Simulation summary

Calculations on KMgBi [P4/nmm] with DFT (PBE) yield a volume of 34 Å³/atom.
With CHGNet 0.3.0 (machine-learned potential), we obtain for Mg2SSe [P-4m2] a volume of 25 Å³/atom.
Calculations on Ba10P5ClBr4 [R-3m] with PET-OMat-S (machine-learned potential) yield a volume of 38 Å³/atom.
Calculations on K2AgNbS4 [Fddd] with PET-MAD-S 1.6 (machine-learned potential) yield a volume of 28 Å³/atom. When K2AgNbS4 (Fddd) is measured, the volume is 27.62 Å³/atom (diffraction).
Calculations on HfTi3O8 [Pmmm] (+0.8% [010] uniaxial strain) with PET-OMAD-S+D3(BJ) (machine-learned potential) yield a volume of 11 Å³/atom.
With DFT (PBE), we obtain for CoRu [Pm-3m] a volume of 13 Å³/atom.
With rVV10, we obtain for Sn2Pb6Se5Te3 [Pm] a volume of 32 Å³/atom.
With rev-vdW-DF2, we obtain for SnGeO2 [P4mm] a volume of 16 Å³/atom.
Calculations on Li5SbO [F-43m] with DFT (PBE) yield a volume of 17 Å³/atom.
With PET-OMat-S (machine-learned potential), we obtain for Zn3InAlO6 [R3m] (ε_biax = -2% in the (0001) plane) a volume of 12 Å³/atom.
With DFT (PBEsol), we obtain for HfNbO4 [P21/c] a volume of 12 Å³/atom.
With PET-OMAD-S (machine-learned potential), we obtain for rock-salt cadmium telluride [Fm-3m] a volume of 27 Å³/atom. Measurements on CdTe (F-43m) find a volume of 34.01 Å³/atom (diffraction).
Calculations on Ta3Pt3Ge2Si [P-6] with DFT (PBEsol) yield a volume of 16 Å³/atom.
With r2SCAN meta-GGA, we obtain for Au2NiAg [F-43m] a volume of 16 Å³/atom.
With SevenNet-0 (machine-learned potential), we obtain for Rb3CuO2 [R-3c] a volume of 24 Å³/atom. When Rb3CuO2 (P21/c) is measured, the volume is 23.79 Å³/atom (diffraction).
Calculations on SnGe3Te4 [C2/m] (-1.2% [100] uniaxial strain) with MACE-MPA-0 (machine-learned potential) yield a volume of 28 Å³/atom.
With r2SCAN+D3(BJ), we obtain for HfSn3S8 [C2/m] (ε_biax = +1.5% in the (100) plane) a volume of 23 Å³/atom.
With EAM (force field), we obtain for Fe2CoPdNi4 [Pmmm] a volume of 12 Å³/atom.
With MACE-MPA-0+D3(BJ) (machine-learned potential), we obtain for CdMgSe2 [P3m1] a volume of 28 Å³/atom.
With r2SCAN+rVV10, we obtain for TaMoS3Se [P3m1] (ε_biax = +1.6% in the (0001) plane) a volume of 20 Å³/atom.
With DFT (PBE), we obtain for In3P2As [Imm2] (+1.5% [100] uniaxial strain) a volume of 28 Å³/atom.
With SevenNet-l3i5 (machine-learned potential), we obtain for TiNb3Ru4 [Cmmm] (-1% [100] uniaxial strain) a volume of 16 Å³/atom.
Calculations on Pt3Cd3SnSb [Pm] (-1% biaxial strain in the (100) plane) with DFT (PBE) yield a volume of 21 Å³/atom.
Calculations on AuPdSn2 [P-31m] (pressure: 6 GPa) with rSCAN yield a volume of 20 Å³/atom.